## HgTa₂O₆ (space group P3̄1m, trigonal)
DFT (r2SCAN) results
atomic volume: 13.1 Å³/atom

## RbCu₂TaSe₄ (space group Ama2, orthorhombic)
DFT (r2SCAN) results
atomic volume: 27.0 Å³/atom
observed: volume 26.66 Å³/atom (diffraction)

## Fe₃O₃(BO₃) (space group P6₃/m, hexagonal)
DFT (r2SCAN) results
atomic volume: 10.3 Å³/atom
observed: Fe3O3(BO3) (Pnma): volume 9.57 Å³/atom (diffraction)

## LiAlSeBr2 (space group Cc)
DFT (r2SCAN) results
atomic volume: 27.6 Å³/atom

## MoSeS (space group P3̄m1, trigonal)
r2SCAN+D4 results
atomic volume: 19.4 Å³/atom

## RbNaPtC₂ (space group P3̄m1, trigonal)
r2SCAN+rVV10 results
atomic volume: 22.6 Å³/atom

## Cr₃RhN (space group Pm3̄m, cubic)
DFT-PBE results
atomic volume: 11.3 Å³/atom

## MnInF₃ (space group Pm3̄m, cubic)
r2SCAN+U results
atomic volume: 15.2 Å³/atom

## ordered In₀.₅Al₀.₅F₂ (space group F4̄3m, cubic)
DFT-PBE results
atomic volume: 42.1 Å³/atom

## Li₂Be₅H₁₂ (space group C2, monoclinic)
DFT-PBE results
atomic volume: 8.4 Å³/atom

## Cd(NH₂)I (space group Pmm2, orthorhombic)
optB86b-vdW results
atomic volume: 18.4 Å³/atom

## TiNbS₂ (space group Imm2, orthorhombic), no spin
DFT (r2SCAN) results
atomic volume: 15.2 Å³/atom

## MnCr₃N₄ (space group P6̄m2, hexagonal), no spin
DFT-PBE results
atomic volume: 8.0 Å³/atom

## A15 Nb3Si (space group Pm-3n)
DFT-PBE results
atomic volume: 16.7 Å³/atom
observed: Nb3Si (Pm-3m): volume 18.79 Å³/atom (diffraction)

## Li5CrMn3P4 (space group Cm)
DFT (r2SCAN) results
atomic volume: 15.2 Å³/atom

## CsTaN₂ (space group I4̄2d, tetragonal)
HSEsol results
atomic volume: 20.6 Å³/atom

## RbAgS (space group P6̄m2, hexagonal)
r2SCAN+rVV10 results
atomic volume: 26.4 Å³/atom

## Ti₆GaSn (space group P3̄m1, trigonal)
DFT-PBE results
atomic volume: 17.2 Å³/atom

## MnCrSi₂N₄ (space group P2₁, monoclinic)
r2SCAN+rVV10 results
atomic volume: 10.5 Å³/atom

## Rb₂C₁₄(CO₃) (space group P6̄, hexagonal)
r2SCAN+rVV10 results
atomic volume: 11.7 Å³/atom

## Ba₃Mg₂Sb₂Te₂ (space group R3̄m, rhombohedral)
r2SCAN+rVV10 results
atomic volume: 37.0 Å³/atom

## Th₃CoNi₂In₃ (space group P6̄2m, hexagonal), no spin
DFT (r2SCAN) results
atomic volume: 21.4 Å³/atom

## CuNiO₂ (space group I4₁/amd, tetragonal)
r2SCAN+U results
atomic volume: 9.4 Å³/atom

## OsTaTe₄ (space group C2/m, monoclinic)
r2SCAN+rVV10 results
atomic volume: 26.6 Å³/atom

## TlLuSe₂ (space group R3̄m, rhombohedral)
HSEsol results
atomic volume: 27.1 Å³/atom

## NdAg₅As₂ (space group P4/nmm, tetragonal)
DFT (r2SCAN) results
atomic volume: 19.5 Å³/atom

## LaPt₃ (space group R3̄m, rhombohedral)
DFT-PBE results
atomic volume: 19.7 Å³/atom
observed: LaPt3 (Pm-3m): volume 16.91 Å³/atom (diffraction)

## Mn₃Be (space group Pm3̄n, cubic)
DFT (r2SCAN) results
atomic volume: 12.0 Å³/atom

## Fe₄Ir₂GaAs (space group P4̄m2, tetragonal)
DFT-PBE results
atomic volume: 13.1 Å³/atom

## ThRe₂Si₂ (space group I4/mmm, tetragonal)
DFT (r2SCAN) results
atomic volume: 17.8 Å³/atom

## Li₂Zn(CO₃)₂ (space group P1̄, triclinic)
r2SCAN+rVV10 results
atomic volume: 9.2 Å³/atom

## FeAlO₃(OH) (space group C2/m, monoclinic)
r2SCAN+rVV10 results
atomic volume: 8.1 Å³/atom